Benchmark for pyrochlore Er2Mn2O7

Volume. Calculations give 10.8 Å³/atom with r2SCAN, 11.25 Å³/atom with PBE+U and 10.84 Å³/atom with r2SCAN+U. In the lab it is 10.94 Å³/atom (diffraction).

Highest zone-center phonon (calculated without LO-TO splitting). Calculations give 718 cm⁻¹ with r2SCAN+U. In the lab it is 596 cm⁻¹ (powder, Raman).

Lattice constant a. Calculations give 9.967 Å with PBE+U. In the lab it is 9.869 Å (powder).